{"formula": "Cu3Sn", "sg": "P63/mmc", "case": "+3% biaxial strain in the (11-20) plane", "xc": "PBEsol", "remark": "without LO-TO splitting", "top optical phonon [cm⁻¹]": 214}
{"formula": "TiMo5", "sg": "Cmmm", "case": "on the lattice of VMo5", "xc": "r²SCAN", "remark": "without LO-TO splitting", "top optical phonon [cm⁻¹]": 298}
{"formula": "Ti2Ta", "sg": "Cmcm", "xc": "MACE-MPA-0 (machine-learned potential)", "remark": "without LO-TO splitting", "top optical phonon [cm⁻¹]": 178}
{"formula": "Rh5Ag", "sg": "P4/mmm", "case": "at 4 GPa", "xc": "HSE06", "remark": "without LO-TO splitting", "top optical phonon [cm⁻¹]": 249}
{"formula": "Pt2AgAu", "sg": "P2/m", "case": "-1% biaxial strain in the (001) plane", "xc": "HSE06", "remark": "without LO-TO splitting", "top optical phonon [cm⁻¹]": 208}
{"formula": "BaCaN4", "sg": "C2", "case": "-3% biaxial strain in the (001) plane", "xc": "HSE06", "remark": "doubtful: the k-mesh, or the interpolation on it, may be too coarse; without LO-TO splitting", "top optical phonon [cm⁻¹]": 1681}
{"formula": "In3Ga5Se5S3", "sg": "P3m1", "xc": "HSE06+D3(BJ)", "remark": "without LO-TO splitting", "top optical phonon [cm⁻¹]": 331}
{"formula": "TeO2", "sg": "C2/c", "xc": "PET-OMat-S+D3(BJ) (machine-learned potential)", "remark": "without LO-TO splitting", "top optical phonon [cm⁻¹]": 657, "observed": "TeO2 (P43212): highest zone-centre phonon 786 cm⁻¹ (single crystal, 85 K, Raman scattering)"}
{"formula": "Mo2IrSi3", "sg": "P4/mmm", "case": "+3% biaxial strain in the (110) plane", "xc": "r²SCAN", "remark": "without LO-TO splitting", "top optical phonon [cm⁻¹]": 359}
{"formula": "Ca2PtAuP2", "sg": "P-6m2", "case": "+1.5% biaxial strain in the (001) plane", "xc": "SevenNet-0 (machine-learned potential)", "remark": "without LO-TO splitting", "top optical phonon [cm⁻¹]": 301}
{"formula": "Ba2YAgO4", "sg": "P4/mmm", "xc": "MACE-MPA-0+D3(BJ) (machine-learned potential)", "remark": "without LO-TO splitting", "top optical phonon [cm⁻¹]": 591}
{"formula": "InAl3Sb2P2", "sg": "P3m1", "xc": "LDA", "remark": "without LO-TO splitting", "top optical phonon [cm⁻¹]": 432}
{"formula": "Pd2PtCu", "sg": "P4/mmm", "xc": "SevenNet-0 (machine-learned potential)", "remark": "without LO-TO splitting", "top optical phonon [cm⁻¹]": 183}
{"formula": "TaPt", "sg": "Cmcm", "case": "+1.5% biaxial strain in the (010) plane", "xc": "EAM (force field)", "remark": "without LO-TO splitting", "top optical phonon [cm⁻¹]": 144}
{"formula": "ZrSc2Pt3Pd3In3", "sg": "Imm2", "case": "-1% biaxial strain in the (100) plane", "xc": "r²SCAN", "remark": "without LO-TO splitting", "top optical phonon [cm⁻¹]": 230}
{"formula": "CsRbK2ZnSb2", "sg": "R3m", "case": "on the lattice of CsRbK2ZnAs2", "xc": "PBEsol", "remark": "without LO-TO splitting", "top optical phonon [cm⁻¹]": 322}